First-principles data

rhombohedral KLuO₂ (R3̄m, No. 166) by an estimate of Ce³⁺'s light (r2SCAN+U ΔSCF and a learned potential's force constants) -> estimated Stokes shift of Ce³⁺ 0.25 eV, estimated width of each of Ce³⁺'s two emission bands at 300 K 213 meV
tetragonal Lu₂OCl₄ (P4₂/n, No. 86) by an estimate of Ce³⁺'s light (r2SCAN+U ΔSCF and a learned potential's force constants) -> estimated Stokes shift of Ce³⁺ 0.17 eV, estimated width of each of Ce³⁺'s two emission bands at 300 K 161 meV
orthorhombic Sr₂LaAlO₅ (Ima2, No. 46) by an estimate of Ce³⁺'s light (PBEsol ΔSCF and a learned potential's force constants) -> estimated Stokes shift of Ce³⁺ 0.25 eV, estimated width of each of Ce³⁺'s two emission bands at 300 K 206 meV
Sr2Si5N8 (Pmn21) by an estimate of Ce³⁺'s light (PBEsol ΔSCF and a learned potential's force constants) -> estimated Stokes shift of Ce³⁺ 0.32 eV, estimated width of each of Ce³⁺'s two emission bands at 300 K 231 meV
tetragonal LiBaAl₃N₄ (I4₁/a, No. 88) by an estimate of Ce³⁺'s light (r2SCAN+U ΔSCF and a learned potential's force constants) -> estimated Stokes shift of Ce³⁺ 0.11 eV, estimated width of each of Ce³⁺'s two emission bands at 300 K 139 meV
monoclinic strontium calcium orthosilicate (P2₁/c, No. 14) by an estimate of Ce³⁺'s light (PBEsol ΔSCF and a learned potential's force constants) -> estimated Stokes shift of Ce³⁺ 0.35 eV, estimated width of each of Ce³⁺'s two emission bands at 300 K 235 meV
Ba4SrH4(CN2)3 (R-3m) by an estimate of Ce³⁺'s light (PBEsol ΔSCF and a learned potential's force constants) -> estimated Stokes shift of Ce³⁺ 0.33 eV, estimated width of each of Ce³⁺'s two emission bands at 300 K 234 meV
Lu2SCl4 (P-1) by an estimate of Ce³⁺'s light (r2SCAN+U ΔSCF and a learned potential's force constants) -> estimated Stokes shift of Ce³⁺ 0.28 eV, estimated width of each of Ce³⁺'s two emission bands at 300 K 205 meV
monoclinic LaYI₄Br₂ (C2, No. 5) by an estimate of Ce³⁺'s light (r2SCAN+U ΔSCF and a learned potential's force constants) -> estimated Stokes shift of Ce³⁺ 0.12 eV, estimated width of each of Ce³⁺'s two emission bands at 300 K 130 meV
tetragonal SrLa₂Y₂Al₂SiO₁₂ (I4₁/acd, No. 142) by an estimate of Ce³⁺'s light (r2SCAN+U ΔSCF and a learned potential's force constants) -> estimated Stokes shift of Ce³⁺ 0.37 eV, estimated width of each of Ce³⁺'s two emission bands at 300 K 262 meV
Y2BeAlBO7 (P21) by an estimate of Ce³⁺'s light (PBEsol ΔSCF and a learned potential's force constants) -> estimated Stokes shift of Ce³⁺ 0.17 eV, estimated width of each of Ce³⁺'s two emission bands at 300 K 179 meV
cubic Cs₂KLaH₆ (Fm3̄m, No. 225) by an estimate of Ce³⁺'s light (r2SCAN+U ΔSCF and a learned potential's force constants) -> estimated Stokes shift of Ce³⁺ 0.24 eV, estimated width of each of Ce³⁺'s two emission bands at 300 K 310 meV
triclinic Li₃SrAlO₄ (P1̄, No. 2) by an estimate of Ce³⁺'s light (PBEsol ΔSCF and a learned potential's force constants) -> estimated Stokes shift of Ce³⁺ 0.20 eV, estimated width of each of Ce³⁺'s two emission bands at 300 K 182 meV
Cs2BaSrBr6 (P21/c) by an estimate of Ce³⁺'s light (r2SCAN+U ΔSCF and a learned potential's force constants) -> estimated Stokes shift of Ce³⁺ 0.14 eV, estimated width of each of Ce³⁺'s two emission bands at 300 K 141 meV
Li6Ca3MgP2N8 (P1) by an estimate of Ce³⁺'s light (r2SCAN+U ΔSCF and a learned potential's force constants) -> estimated Stokes shift of Ce³⁺ 0.31 eV, estimated width of each of Ce³⁺'s two emission bands at 300 K 246 meV
LaMgAlSiN4 (I-4) by an estimate of Ce³⁺'s light (r2SCAN+U ΔSCF and a learned potential's force constants) -> estimated Stokes shift of Ce³⁺ 0.14 eV, estimated width of each of Ce³⁺'s two emission bands at 300 K 157 meV